[HSE06@PBE] Ge1 O4 Si1 (Cmmm, No. 65), uniaxial strain ε = -1.2% along [001]: theoretical Eg^dir = 5.179 eV
[RPBE] Nb1 O10 Ta3 (Cm, No. 8), ε_biax = +1.5% in the (100) plane, all other strains zero (remark: doubtful): hole effective mass (harmonic mean over directions) = 2.186 mₑ
[PBEsol] Ge1 N8 Si5 (Pm, No. 6), ε_biax = +3% in the (001) plane, all other strains zero: hole effective mass (harmonic mean over directions) = 1.058 mₑ, strain-induced change in total energy = 31.13 meV atom⁻¹, mean in-plane normal stress in the tension-positive convention = 14.73 GPa
[PBE] GaAlO3 (Cm), +4.5% uniaxial strain along [100], other dimensions held: electron effective mass = 0.29 mₑ
[PBE] Fe8Cu2Zn3B4 (Cmmm): largest atomic spin magnetic moment = 1.690 Bohr magnetons
[r²SCAN+D3(BJ)] AlSb (F-43m): V/N = 29.1 Å³/atom; vs expt.: volume 28.86 Å³/atom (diffraction)
[rev-vdW-DF2] As1 Ni2 P1 Se6 (Cm, No. 8), biaxial ε∥ = -1.2%, (001) plane: unit-cell parameter a = 6.157 Å, b = 10.65 Å, c lattice constant = 6.515 Å, crystal density = 5.614 g/cc, mean distance to the closest neighbouring atom = 2.346 Å, shortest P–X distance (X in the first shell) = 2.256 Å
[CHGNet 0.3.0 (machine-learned potential)] NiIrSi2 (P21), at 12 GPa (remark: doubtful: it relaxed to a cell whose proportions differ from the given one's by over 8%): V/N = 12.0 Å³/atom
[LDA] hafnium(IV) telluride (P-3m1, No. 164): N(E) within ~0.2 eV of EF = 0.309 states/eV per atom, avg. Fermi velocity vF = 5.609 10⁵ m/s
[r2SCAN] bct Sn (I4/mmm), -2.4% biaxial strain in the (110) plane: theoretical band gap Eg = 0.00 eV; vs expt.: unstrained Sn (α): band gap 0.0 eV (0 K, direct)
[PBEsol] tetragonal yttrium oxide chloride (P4/nmm, No. 129): theoretical Eg^dir = 4.856 eV
[PBEsol] tricopper nitride (Pm-3m, No. 221), -3.6% strain along the [001] axis, no transverse cell relaxation: mean distance to the closest neighbouring atom = 1.859 Å, shortest N–X distance (X in the first shell) = 1.825 Å, maximum distance from N to its first-shell neighbors = 1.893 Å
[PET-MAD-S 1.6 (machine-learned potential)] Ga1 Sc2 (P6_3/mmc, No. 194) (remark: without LO-TO splitting): top zone-centre optical mode = 260 cm-1
[optB86b-vdW] Si4 Ta1 Ti3 (Pmmm, No. 47): formation energy from the elements = -0.47 eV/atom
[PBEsol] Ge3Si (P63mc): V/N = 22.2 Å³/atom
[PBEsol] Cd1 Se4 Zn3 (P-43m, No. 215), biaxial ε∥ = +1.6%, (001) plane: electron effective mass = 0.08 mₑ